DFT results

manganese disilicide (MnSi2), thin film exposing the (001) face, about 15 Å thick, with Au for the outermost Si by PBEsol+DMFT => calculated E_g 0.00 eV
Al2Mo3W3 (space group #155), (10-10)-oriented surface, 10.1 Å film by EAM (force field) => γ_surf 1.87 J m⁻²
MgCa2O3 (space group #164), (11-20)-oriented surface, 6.5 Å film by r2SCAN+D3(BJ) => γ_surf 1.81 J m⁻²
Mg2InSbN4 (space group Pmn21), Na substituting for Mg, 1 in 16 by DFT (LDA) => total magnetization of the cell 1 μB, maximum site-projected spin moment 0.451 μB
BiInO3 (space group Pna21) by DFT (PBEsol) => ΔH_f -1.47 eV atom⁻¹
Ga4Tl4S6TeSe (space group #8) by DFT (r2SCAN) (remark: doubtful) => directional harmonic mean hole mass ⟨1/m_h*⟩⁻¹ 1.003 m₀
B2 IrSc (space group #221) by hybrid DFT (HSE06) (remark: doubtful: it includes the strain energy of another functional's geometry) => ΔH_f -1.24 eV atom⁻¹ [experiment: formation enthalpy = -180 kJ/mol (give or take 0.031, by direct synthesis calorimetry)]
Ta2Ti3Zr3N2 (space group #69) by TM => density of states N(E) averaged over approximately E_F ± 0.4 eV 0.784 states/eV per atom